DFT results

When MnS3Sr2 (space group Pnma, #62) is calculated with r²SCAN, the G is 29.6 GPa, the Young's modulus is 74.5 GPa, the transverse contraction ratio is 0.26, the calculated density is 3.75 g cm⁻³, the bulk modulus (K) is 51.0 GPa and the universal elastic anisotropy index is 0.15.
When Co2Mg3Sc2 (space group Cmmm, #65) is calculated with r²SCAN, the G is 36.5 GPa, the Young's modulus is 90.3 GPa, the transverse contraction ratio is 0.24, the calculated density is 3.44 g cm⁻³, the bulk modulus (K) is 56.8 GPa and the universal elastic anisotropy index is 1.3.
We ran r2SCAN+rVV10 on CN2Pb (space group Pnma, #62) and found that its G is 14.9 GPa, its Young's modulus is 39.9 GPa, its transverse contraction ratio is 0.34, its calculated density is 6.61 g cm⁻³, its bulk modulus (K) is 38.3 GPa and its universal elastic anisotropy index is 0.66. As measured, it has a density of 6.6 g/cm³ (293 K).
When MgTiNi2Bi2 (space group I-42d) is calculated with r²SCAN, the G is 56.1 GPa, the Young's modulus is 142 GPa, the transverse contraction ratio is 0.26, the calculated density is 8.86 g cm⁻³, the bulk modulus (K) is 99.6 GPa and the universal elastic anisotropy index is 0.01.
We ran r²SCAN on Be5Hf (space group P6/mmm, #191) and found that its G is 124 GPa, its Young's modulus is 284 GPa, its transverse contraction ratio is 0.15, its calculated density is 6.11 g cm⁻³, its bulk modulus (K) is 134 GPa and its universal elastic anisotropy index is 0.47. In experiments on Be5Hf (P6/mmm), the density is 6.006 g/cm³ (X-ray density).
We ran r²SCAN on ScPd2Pt (space group P4/mmm) and found that its G is 75.0 GPa, its Young's modulus is 197 GPa, its transverse contraction ratio is 0.32, its calculated density is 12 g cm⁻³, its bulk modulus (K) is 178 GPa and its universal elastic anisotropy index is 0.58.
When Au6Cu2Ge (space group C2/m, #12) is calculated with r²SCAN, the G is 18.6 GPa, the Young's modulus is 53.2 GPa, the transverse contraction ratio is 0.43, the calculated density is 15.7 g cm⁻³, the bulk modulus (K) is 129 GPa and the universal elastic anisotropy index is 2.3.
When EuGa2 (space group Imma, #74) is calculated with r²SCAN, the G is 36.5 GPa, the Young's modulus is 89.8 GPa, the transverse contraction ratio is 0.23, the calculated density is 7.37 g cm⁻³, the bulk modulus (K) is 55.3 GPa and the universal elastic anisotropy index is 0.69.
We ran r²SCAN on AlHO5S (space group C2/c, #15) and found that its G is 59.5 GPa, its Young's modulus is 146 GPa, its transverse contraction ratio is 0.23, its calculated density is 3.03 g cm⁻³, its bulk modulus (K) is 81.7 GPa and its universal elastic anisotropy index is 0.90.
When Cu3LaP2 (space group C2/m, #12) is calculated with r²SCAN, the G is 36.1 GPa, the Young's modulus is 95.5 GPa, the transverse contraction ratio is 0.32, the calculated density is 6.60 g cm⁻³, the bulk modulus (K) is 85.3 GPa and the universal elastic anisotropy index is 3.3.
We ran r²SCAN on Al5Cu7Zr (space group Imm2, #44) and found that its G is 86.0 GPa, its Young's modulus is 214 GPa, its transverse contraction ratio is 0.25, its calculated density is 6.33 g cm⁻³, its bulk modulus (K) is 141 GPa and its universal elastic anisotropy index is 0.18.
We ran r²SCAN on Ag3Ba2In6 (space group P-62m, #189) and found that its G is 17.5 GPa, its Young's modulus is 46.6 GPa, its transverse contraction ratio is 0.33, its calculated density is 6.98 g cm⁻³, its bulk modulus (K) is 45.3 GPa and its universal elastic anisotropy index is 0.05.
We ran r²SCAN on Ir2PSn (space group P21/c, #14) and found that its G is 73.1 GPa, its Young's modulus is 181 GPa, its transverse contraction ratio is 0.24, its calculated density is 13.1 g cm⁻³, its bulk modulus (K) is 104 GPa and its universal elastic anisotropy index is 0.67.
When A15 GaMo3 (space group Pm-3n, #223) is calculated with r²SCAN, the G is 127 GPa, the Young's modulus is 325 GPa, the transverse contraction ratio is 0.28, the calculated density is 9.86 g cm⁻³, the bulk modulus (K) is 244 GPa and the universal elastic anisotropy index is 0.16.
We ran r²SCAN on ordered Ta0.5Nb0.5 (space group Pm-3m, #221) and found that its G is 49.6 GPa, its Young's modulus is 137 GPa, its transverse contraction ratio is 0.38, its calculated density is 12.6 g cm⁻³, its bulk modulus (K) is 189 GPa and its universal elastic anisotropy index is 0.06.
When η-carbide-type Co3Mo3N is calculated with r²SCAN, the G is 106 GPa, the Young's modulus is 280 GPa, the transverse contraction ratio is 0.32, the calculated density is 9.52 g cm⁻³, the bulk modulus (K) is 257 GPa and the universal elastic anisotropy index is 0.06. Measurements on it find a bulk modulus of 350 GPa (powder, X-ray diffraction in a diamond anvil cell).
When CrV5W2 (space group I4/mmm, #139) is calculated with r²SCAN, the G is 64.0 GPa, the Young's modulus is 174 GPa, the transverse contraction ratio is 0.36, the calculated density is 10.2 g cm⁻³, the bulk modulus (K) is 207 GPa and the universal elastic anisotropy index is 0.55.
When CuHfMnS4 (space group Imma, #74) is calculated with r²SCAN, the G is 33.8 GPa, the Young's modulus is 89.0 GPa, the transverse contraction ratio is 0.32, the calculated density is 5.29 g cm⁻³, the bulk modulus (K) is 80.6 GPa and the universal elastic anisotropy index is 0.63.
When AuCa3Ge2Sn3 (space group P-62m, #189) is calculated with r²SCAN, the G is 10.4 GPa, the Young's modulus is 29.4 GPa, the transverse contraction ratio is 0.41, the calculated density is 6.13 g cm⁻³, the bulk modulus (K) is 56.4 GPa and the universal elastic anisotropy index is 11.
We ran r2SCAN+rVV10 on pilsenite (Bi4Te3) (space group R-3m, #166) and found that its G is 22.0 GPa, its Young's modulus is 54.9 GPa, its transverse contraction ratio is 0.25, its calculated density is 8.35 g cm⁻³, its bulk modulus (K) is 35.1 GPa and its universal elastic anisotropy index is 2.5. Experiment gives it a density of 8.45 g/cm³ (pilsenite).
When Sr2Sn(Se4)(OH)6·6H2O (space group P-1, #2) is calculated with r2SCAN+rVV10, the G is 13.9 GPa, the Young's modulus is 36.9 GPa, the transverse contraction ratio is 0.32, the calculated density is 3.33 g cm⁻³, the bulk modulus (K) is 34.0 GPa and the universal elastic anisotropy index is 2.1.
When C5MoTi4 (space group R-3m, #166) is calculated with r²SCAN, the G is 207 GPa, the Young's modulus is 499 GPa, the transverse contraction ratio is 0.20, the calculated density is 5.68 g cm⁻³, the bulk modulus (K) is 282 GPa and the universal elastic anisotropy index is 0.03.
When As4GeZn2 (space group Pnma, #62) is calculated with r²SCAN, the G is 33.1 GPa, the Young's modulus is 83.6 GPa, the transverse contraction ratio is 0.26, the calculated density is 5.50 g cm⁻³, the bulk modulus (K) is 58.8 GPa and the universal elastic anisotropy index is 0.33.
When Ca3Rh2Pd2As4 (space group P-3m1) is calculated with r²SCAN, the G is 33.0 GPa, the Young's modulus is 87.4 GPa, the transverse contraction ratio is 0.33, the calculated density is 6.15 g cm⁻³, the bulk modulus (K) is 77.9 GPa and the universal elastic anisotropy index is 0.48.